Compound & Space group & Case & Method & Remark & Result & measured \\
\hline
BeGeAsP & Cc & - & r2SCAN meta-GGA & - & u$_{rms}$(As) along a at 298 K 0.074 Å; As rms displacement from equilibrium along b, ⟨u_b²⟩^(1/2), at 298 K 0.074 Å; As c-axis RMS displacement at 298 K 0.074 Å; u$_{rms}$(P) along a at 298 K 0.075 Å; P rms displacement from equilibrium along b, ⟨u_b²⟩^(1/2), at 298 K 0.075 Å; P c-axis RMS displacement at 298 K 0.074 Å & - \\
tetragonal Zn$_{5}$Ir$_{2}$Ni & I4/mmm, No. 139 & Mössbauer hyperfine parameters of 193Ir & r2SCAN meta-GGA & - & Ir quadrupole splitting 1.29 mm/s; V$_{zz}$(Ir) 8.36 ×10²¹ V/m²; η$_{Q}$(Ir) 0.02 & - \\
NiRh6Ir2 & P-1 & - & r2SCAN meta-GGA & - & V$_{zz}$(Ir) -2.76 ×10²¹ V/m²; η$_{Q}$(Ir) 0.45 & - \\
VRhPt2 & P4/mmm & - & r2SCAN + spin-orbit coupling & - & m$_{orb}$(Rh) for M ∥ c 0.038 μ_B; m$_{orb}$(Pt) for M ∥ c 0.055 μ_B; orbital moment per V atom (M ∥ a) 0.005 μ_B; orbital moment per Rh atom (M ∥ a) 0.028 μ_B; orbital moment per Pt atom (M ∥ a) 0.052 μ_B & - \\
La2Au & Cmc21 & - & r2SCAN meta-GGA & - & V$_{zz}$(Au) 18.4 ×10²¹ V/m²; η$_{Q}$(Au) 0.53; Au quadrupolar coupling magnitude 243 MHz; highest-frequency Au NQR line 127 MHz & - \\
orthorhombic copper selenophosphate & Pmn2$_{1}$, No. 31 & - & GW (G₀W₀@r2SCAN) & - & theoretical band-gap energy 0.91 eV & band gap = 1.35 eV (optical band gap) \\
monoclinic ScY$_{2}$C$_{2}$ & C2/m, No. 12 & - & r2SCAN meta-GGA & - & shortest Sc–C bond length 2.22 Å; shortest Y–C bond length 2.38 Å & - \\
cubic TcCs$_{2}$Br$_{6}$ & Fm$\bar{3}$m, No. 225 & - & r2SCAN + spin-orbit coupling & - & magnetic anisotropy energy (MAE) 0.0057 meV per magnetic atom & - \\
Ruddlesden-Popper Ba2SnO4 & I4/mmm & interstitial Ba, in the growth that favours it most & r2SCAN with HSE06 band edges & further charges may be stable & ΔH$_{f}$ (E$_{F}$ = E$_{VBM}$ + E$_{g}$/2) 3.33 eV & - \\
triclinic W$_{2}$AgBaO$_{8}$ & P$\bar{1}$, No. 2 & - & r2SCAN shifted to the HSE06 gap & - & index of refraction at 589 nm 1.86 & - \\
SiGe(110) on a ZnSiAs$_{2}$(110) substrate & - & - & r2SCAN+rVV10 & not checked against measurements & valence band offset E$_{v}$(film) − E$_{v}$(substrate) 0.47 eV; conduction band offset E$_{c}$(film) − E$_{c}$(substrate) -0.18 eV & - \\
LuIrH3 & Cmcm & 193Ir Mössbauer spectrum & r2SCAN meta-GGA & - & Ir quadrupole splitting 3.28 mm/s; V$_{zz}$(Ir) 21.3 ×10²¹ V/m²; η$_{Q}$(Ir) 0.04 & - \\